Sc3In3HfSe8 (No. 166) | PBEsol | Hill-averaged shear modulus G_H: 27.61 GPa | E_VRH: 67.31 GPa | elastic constant C11: 84.27 GPa | elastic constant C12: 20.56 GPa | elastic constant C13: 20.27 GPa | elastic constant C33: 69.67 GPa
CuInSn (P4/nmm) | r2SCAN | cell volume per atom: 21.4 Å³/atom
MgLaCuZn (No. 216), in the unit cell of MgScCuZn | HSE06 | density of states within about 0.2 eV of the Fermi energy: 0.271 states/eV per atom | average v_F: 5.807 10⁵ m/s
Cu2Al2SeS3 (No. 6) | r2SCAN | E_f: -0.78 eV atom⁻¹
SrPdZnGa2 (No. 119) | PET-OMAD-S (machine-learned potential) | softest optical mode frequency at q = 0 (negative if unstable): 52.29 cm^-1
Cu3Ag (No. 187) | PET-MAD-S 1.6 (machine-learned potential) | softest optical mode frequency at q = 0 (negative if unstable): 59.99 cm^-1
VPd (No. 51) | PBEsol | E_f: -0.20 eV atom⁻¹
Si4GeSn3 (Cm), -3% uniaxial strain along [100] | HSE06 (remark: doubtful: the step to a band edge, which was taken from another method's bands, may not hold here) | calculated lowest direct band-gap energy E_dir: 0.303 eV
Cd4Zn2Se5Te (No. 156), under 0.5 GPa | SevenNet-0 (machine-learned potential) | cell volume per atom: 28.4 Å³/atom
Ca2LaInO (No. 123) | LDA | cell volume per atom: 22.9 Å³/atom
BaAs2Sb (No. 12) | revTPSS | calculated bandgap: 0.24 eV
PtS (platinous sulfide) (No. 131), (110) biaxial strain, ε = -1.6% | PET-OMat-S (machine-learned potential) | cell volume per atom: 18.9 Å³/atom; vs experimental value: unstrained PtS (P42/mmc): volume = 18.36 Å³/atom (diffraction)